In2Ga5P7 [R3m] was studied in r2SCAN meta-GGA, where its volume equals 21.8 Å³/atom.
Within PET-MAD-S 1.6 (machine-learned potential), the Au-Cu compound AuCu₅ [P-62m] is found to have a volume of 12.6 Å³/atom.
TiV₂CrN₄ (titanium vanadium chromium nitride) [Imma] (Imma order with 46% unlike pairs) was studied in MACE-MPA-0 (machine-learned potential), where its volume equals 8.7 Å³/atom.
Pb₂Cd₂SnSe₅ (lead cadmium tin selenide) [R3m] (R3m order with 25% unlike pairs) was studied in DFT (PBEsol), where its volume equals 25.5 Å³/atom.
Rh [R-3m] (at 6 GPa) was studied in MEAM (force field), where its volume equals 13.4 Å³/atom. As measured, Rh (Fm-3m) at ambient pressure has a volume of 13.75 Å³/atom (diffraction).
La₂FeO₄ (lanthanum iron oxide) [I4/mmm] was studied in DFT (PBEsol), where its volume equals 13.0 Å³/atom.
InAlBi2 [Pmn21] was studied in DFT (PBEsol), where its volume equals 34.8 Å³/atom.
BaSrGa6AlIn [Imm2] was studied in DFT (PBEsol), where its volume equals 22.6 Å³/atom.